BiCuO₂ in #156 | DFT (PBE) (remark: doubtful) | ε∞ (isotropic average): 8.090 | directionally averaged long-wavelength refractive index: 2.844
thorium titanate in #15 | DFT (PBEsol) | ε∞ (isotropic average): 5.775 | directionally averaged long-wavelength refractive index: 2.403
AgCl₆InRb₂ double perovskite | DFT (PBEsol) (remark: doubtful) | ε∞ (isotropic average): 3.848 | directionally averaged long-wavelength refractive index: 1.962
ordered GaSe₀.₅S₀.₅ in #186 | PBE+D3(BJ) (remark: doubtful) | ε∞ (isotropic average): 7.173 | directionally averaged long-wavelength refractive index: 2.678 [lab value: GaSe0.5S0.5 (alloy, P63/mmc): electronic permittivity 6.21 (single-oscillator fit of optical refractive index)]
stishovite (silica) in #136 | DFT-LDA | ε∞ (isotropic average): 3.471 [lab value: SiO2 (amorphous): electronic permittivity 2.1]
ClCu₃S₃Te in #160, (0001) biaxial strain, ε = +1% | DFT (PBEsol) (remark: doubtful) | ε∞ (isotropic average): 10.77 | directionally averaged long-wavelength refractive index: 3.282
ordered Mg₀.₅Hg₀.₅S in #115, (001) biaxial strain, ε = -1.2% | DFT (PBEsol) (remark: doubtful) | ε∞ (isotropic average): 6.420 | directionally averaged long-wavelength refractive index: 2.534
tantala in #65, starting from the P2/m structure | DFT (PBEsol) | ε∞ (isotropic average): 5.507 [lab value: Ta2O5 (phase not stated): electronic permittivity 4.84 (from refractive index squared)]
AlGaInP₃ in #44, (001) biaxial strain, ε = +3% | DFT (PBEsol) (remark: doubtful) | ε∞ (isotropic average): 10.33 | directionally averaged long-wavelength refractive index: 3.214
silver orthovanadate in #15, (001) biaxial strain, ε = -0.75% | DFT (PBEsol) (remark: doubtful) | ε∞ (isotropic average): 7.104 | directionally averaged long-wavelength refractive index: 2.665
ordered W₀.₅Mo₀.₅SSe in #187, (0001) biaxial strain, ε = +1% | PBE+D3(BJ) (remark: doubtful) | ε∞ (isotropic average): 13.42
cubic perovskite cesium strontium bromide | DFT (PBEsol) | ε∞ (isotropic average): 2.894 | directionally averaged long-wavelength refractive index: 1.701 | double refraction (ne − no): 0.000
zincblende indium phosphide in #216 | DFT (PBEsol) (remark: doubtful) | ε∞ (isotropic average): 12.13 | directionally averaged long-wavelength refractive index: 3.482 [lab value: electronic permittivity 9.61, refractive index 3.45 (at 918 nm)]
Sb2S3 in C2/m, -3% biaxial strain in the (001) plane | r²SCAN+D3(BJ) (remark: doubtful) | ε∞ (isotropic average): 9.317 | directionally averaged long-wavelength refractive index: 3.052 [lab value: unstrained Sb2S3 (amorphous): refractive index 2.943 (at 800 nm, ellipsometry); unstrained Sb2S3 (orthorhombic, Pnma): electronic permittivity 7.2 (in the basal plane)]
SrHgPBr in Pmm2, +2% uniaxial strain along [010], other dimensions held | PBE+D3(BJ) (remark: doubtful) | ε∞ (isotropic average): 7.676 | directionally averaged long-wavelength refractive index: 2.771
Ba₂OTe in #156, at p = 4.5 GPa | DFT (PBE) (remark: doubtful) | ε∞ (isotropic average): 5.544